DFT results

At the PBEsol level, Mg2Pt4B (Cmmm) (-2% biaxial strain in the (001) plane) shows a DOS within ~0.2 eV of E_F of 0.297 states/eV per atom, a strain energy per atom of 14.65 meV/atom and a mean in-plane stress σ_∥ (positive = tensile) of -8.289 GPa. According to PBEsol, Nb13CuO33 (C2/m, monoclinic) (+3% biaxial strain in the (100) plane) has a volume of 14.6 Å³ per atom. As measured, unstrained Nb13CuO33 (C2/m) has a volume of 14.04 Å³/atom (294 K, diffraction). According to r2SCAN, lithium niobate-type TiMgO3 (+1.5% uniaxial strain along [1-100]) (remark: doubtful) has an electron band mass of 1.92 m0. At the mTASK level, InAu2PdCo (P3m1, trigonal) shows a DOS within ~0.4 eV of E_F of 0.427 states/eV per atom and a largest single-site spin moment (m_max) of 2.291 μ_B. According to LDA, Ni3Sn (P63/mmc) has a volume of 12.0 Å³ per atom. Experimentally, Ni3Sn (P63/mmc) has a volume of 12.89 Å³/atom (diffraction). According to r2SCAN, ZnFr4P2 (R-3m, rhombohedral) has a volume of 45.4 Å³ per atom. At the r2SCAN level, Ni3TiSi2 (P-6m2, hexagonal) shows a ΔH_f of -0.27 eV atom⁻¹. At the PET-MAD-S 1.6 (machine-learned potential) level, Cd2Zn2S2TeSe (P4/mmm, tetragonal) (remark: without LO-TO splitting) shows a maximum zone-center phonon frequency (no LO-TO splitting) of 252 cm-1. According to LDA, Sc6InGaN8 (C2) (remark: doubtful: it includes the strain energy of another functional's geometry) has a ΔH_f of -1.79 eV atom⁻¹. According to HSE06, IrCo5Ti6 (Immm, orthorhombic) (-2% uniaxial strain along [010]) has a DOS within ~0.4 eV of E_F of 0.385 states/eV per atom, a spin polarisation in the vicinity of the Fermi level of 57.24 %, a largest single-site spin moment (m_max) of 1.798 μ_B, a strain energy per atom of 4.058 meV/atom and a uniaxial stress σ (positive in tension) of -4.791 GPa. According to MACE-MPA-0 (machine-learned potential), BiMg2SbO6 (R-3, rhombohedral) has a single-crystal elastic constant C44 of 62.72 GPa, a Poisson's ratio (Hill) of 0.289, a polycrystalline longitudinal sound velocity of 6.162 km/s, a speed of sound (shear waves, polycrystal) of 3.358 km/s and a Debye temperature derived from elastic moduli of 474.3 K. At the WC level, Al4RuCr3 (P4/mmm, tetragonal) shows a theoretical E_g of 0.00 eV. At the PET-OMAD-S (machine-learned potential) level, Mg6ZnAl (P4/mmm) shows a ΔH_f of 0.00 eV atom⁻¹. At the PBEsol level, PbPd2Dy (Fm-3m, cubic) shows a ΔH_f of -0.66 eV atom⁻¹. At the PBEsol level, IrMo4 (I4/m, tetragonal) shows a lowest zone-centre optic mode frequency (negative when imaginary) of 103.9 cm-1. According to PBEsol, W4V2C3N3 (P3m1, trigonal) has a lowest zone-centre optic mode frequency (negative when imaginary) of 79.45 cm-1. At the HSE06+D3 level, C13H6F3I2N (P212121, orthorhombic) shows a lattice parameter a of 4.418 angstrom, a unit cell dimension b of 13.87 angstrom, a c lattice constant of 23.10 angstrom, a volumetric mass density of 2.285 g/cm^3, an avg. NN distance r_NN of 1.284 angstrom and a shortest I–neighbor distance in the first coordination shell of 2.069 angstrom. In the lab, C13H6F3I2N (P212121) shows a = 4.229, b = 14.112, c = 23.312 Å (120 K, diffraction, on the paper's own axes). At the r2SCAN level, Al2In2N3Sb (R3m, rhombohedral) shows a volume of 16.6 Å³ per atom. According to MS2, InRhRuTi (F-43m, cubic) has a DOS within ~0.2 eV of E_F of 0.136 states/eV per atom. At the LDA level, NiLaSb (P63/mmc, hexagonal) shows a DOS within ~0.2 eV of E_F of 0.489 states/eV per atom. According to HSE06, TiRaLi2Se4 (I-42m, tetragonal) has a theoretical direct gap E_g,dir of 2.672 eV and a m_h* (harmonic average over directions) of 0.728 m0. According to PET-OMat-S (machine-learned potential), Ga5FeTa (P4/mmm, tetragonal) (-2.25% biaxial strain in the (001) plane) has a strain energy per atom of 9.617 meV/atom and a mean in-plane stress σ_∥ (positive = tensile) of -4.477 GPa. At the LAK level, CdCu2SiS2Te2 (C2, monoclinic) (remark: doubtful: it includes the strain energy of another functional's geometry) shows a ΔH_f of -0.44 eV atom⁻¹. At the PET-OMat-S (machine-learned potential) level, Sc2Ni9Ga (P4/mmm) shows a volume of 12.3 Å³ per atom. At the PBEsol level, Ga2AlMn3Sc6C3 (C2/m, monoclinic) (-2.4% uniaxial strain along [100]) shows a volume of 14.6 Å³ per atom. At the r2SCAN level, HfBaS3 (R-3, rhombohedral) shows a strong-absorption edge at α = 10 × 10⁴ cm⁻¹ of 3.162 eV, a reflectance at 589 nm of 20.87 %, a n at 589 nm of 2.682, a 589 nm extinction coefficient of 0.000, a n at 193 nm of 2.355 and a 193 nm extinction coefficient of 1.635. At the PET-OMat-S (machine-learned potential) level, Ni3PdGe2 (P4mm, tetragonal) shows a compression modulus of 162 GPa. According to SevenNet-0 (machine-learned potential), La2NBi (P4/nmm, tetragonal) has a ΔH_f of -1.29 eV atom⁻¹. At the MACE-MPA-0 (machine-learned potential) level, Bi2PtCs2 (Cmcm, orthorhombic) shows a ΔH_f of -0.38 eV atom⁻¹. At the HISS level, VCsCl6 (C2/m, monoclinic) shows a theoretical E_g of 2.54 eV. According to HSE06, Rh7Ir (Fm-3m, cubic) has a theoretical E_g of 0.00 eV. At the r2SCAN level, Sn2Y (I41/amd, tetragonal) shows a volumetric mass density of 6.322 g/cm^3, an avg. NN distance r_NN of 3.017 angstrom, a lattice parameter a of 4.179 angstrom, a c lattice constant of 19.63 angstrom and a mean distance d_avg of the 3 nearest atoms from the Sn site of 2.894 angstrom.